According to PBEsol, RbAu3PI in P3m1 has a volume per atom of 31 Å³/atom.
At the PBE level, Cu2 Se4 Sn1 Zn1 in Aem2 shows an E_form of -0.3 eV atom⁻¹. In experiments on Cu2 Se4 Sn1 Zn1 (I-4), the formation enthalpy is -391.91 kJ/mol (298 K, calorimetry from elements).
At the PBE level, InGaAl2O6 in R3 (+1.5% uniaxial strain along [11-20]) shows a volume per atom of 10 Å³/atom.
According to MACE-MPA-0 (machine-learned potential), Hf3 In1 N4 in Pm-3m has a polycrystalline longitudinal sound velocity of 5.733 km/s, a S-wave velocity of the polycrystalline material of 2.916 km/s and a θ_D from elastic constants of 425.5 K.
According to PBE, wurtzite CdS (+1.5% equibiaxial strain in (0001)) has a volume per atom of 27 Å³/atom. In the lab, unstrained CdS (P63mc) shows a volume of 25.12 Å³/atom (diffraction).
According to r2SCAN+D3(BJ)-ATM, Y2CdS4 thiospinel (under 1.5 GPa pressure) has a direction-averaged hole mass m_h (harmonic mean) of 0.557 m_0.
According to PBEsol, ordered TiGaSn0.5Ge0.5 in P4mm (-2.4% equibiaxial strain in (001)) has an a-axis length of 3.938 Å, a unit cell dimension c of 6.564 Å, a mass per unit volume of 6.959 g/cm³, an average nearest-neighbour interatomic distance of 2.646 Å, a shortest Sn–neighbor distance in the first coordination shell of 2.601 Å and a distance from tin to the furthest atom in its first coordination sphere of 2.872 Å.
According to PBE, Ni1 Pt1 Ru2 in P2/m (keeping the Fe2PtNi lattice) has a density of electronic states g(E) within roughly 0.2 eV on either side of the Fermi level of 1.396 states/eV per atom, a ⟨v_F⟩ of 3.277 10⁵ m/s and a maximum spin magnetic moment on a single atom of 0.000 Bohr magnetons.